Calculations on ordered Sn0.3Ge0.3Si0.4 (space group Imm2) ([010] axis strained uniaxially by +1.5%) with r2SCAN+rVV10 yield a calculated energy band gap of 0.00 eV.

Calculations on wurtzite GaN (space group P6_3mc) with PET-MAD-S 1.6+D3(BJ) (machine-learned potential) yield an elastic stiffness coefficient c44 of 94.00 GPa, an isotropic Poisson ratio (VRH) of 0.260, a Vickers hardness predicted by an empirical model of 16.60 GPa, a vL (polycrystal) of 7.416 km/s, a polycrystalline transverse sound velocity of 4.222 km/s and a θD from elastic constants of 623.2 K. Measurements on GaN (P63mc) find a C44 of 105 GPa (single crystal, 300 K), a Poisson's ratio of 0.23 (biaxial strain, survey of literature data, x-ray lattice strain), a nanoindentation hardness of 15.5 GPa (wurtzite, 300 K), a longitudinal speed of sound of 7.799 km/s (single crystal, average of measured single-crystal elastic constants), a transverse speed of sound of 4.44 km/s (from the single-crystal elastic constants) and a Debye temperature of 636 K (wurtzite, 0 K, from elastic constants, derived from measured elastic constants).

With MACE-MPA-0 (machine-learned potential), we obtain for CO8Si2Sn (space group Pmmm) a lowest optical phonon frequency at Γ (imaginary shown as negative) of -857.4 cm^-1.

With LDA+U, we obtain for H4MgO4Zn (space group C2/m) a lowest optical phonon frequency at Γ (imaginary shown as negative) of 54.07 cm^-1.

Calculations on ReS3SeTa (space group P3m1) with r2SCAN+rVV10 yield a density of states within about 0.2 eV of the Fermi energy of 0.534 states/eV per atom, a spin polarization near the Fermi level of 34.95 % and a largest local spin magnetic moment μ_spin of 0.596 μB.

Calculations on Co4MgO5 (space group I-4) with rigid-ion Morse (force field) (remark: without LO-TO splitting) yield a top zone-centre optical mode of 554 cm^-1.

With AM05, we obtain for IrIn (space group Pm-3m) (+3% biaxial strain in the (001) plane) a density of states within about 0.2 eV of the Fermi energy of 0.561 states/eV per atom, a ⟨vF⟩ of 3.880 10⁵ m/s, an elastic strain energy of 4.994 meV atom⁻¹ and a mean in-plane stress σ∥ (positive = tensile) of 4.099 GPa.

With GGA-PBEsol, we obtain for CaP2Zn2 (space group P-3m1) (ε_biax = +2% in the (0001) plane, all other strains zero) (remark: doubtful) a ⟨ε∞⟩ of 11.46 and a long-wavelength index of refraction (isotropic average) of 3.385.

With vdW-DF-C09, we obtain for C15 HfZn2 an isotropic shear modulus μ (Hill approximation) of 75.96 GPa, a Hill-averaged Young's modulus of 191.0 GPa, an elastic stiffness coefficient c11 of 231.8 GPa, an elastic stiffness coefficient c12 of 80.73 GPa, an elastic stiffness coefficient c44 of 76.22 GPa and an isotropic Poisson ratio (VRH) of 0.257.

With MACE-MPA-0 (machine-learned potential), we obtain for GeHfO4 (space group Cmmm) a volume per atom of 11.2 Å³ per atom. As measured, GeHfO4 (I41/a) has a volume of 10.34 Å³/atom (diffraction).

With revTPSS, we obtain for HfTe2 (space group P-3m1) (remark: doubtful: it includes the strain energy of another functional's geometry) a ΔEf of -0.85 eV/atom.

With GGA-PBEsol, we obtain for Al3GdLi (space group I4mm) a net magnetization of 1.41 Bohr magnetons per atom.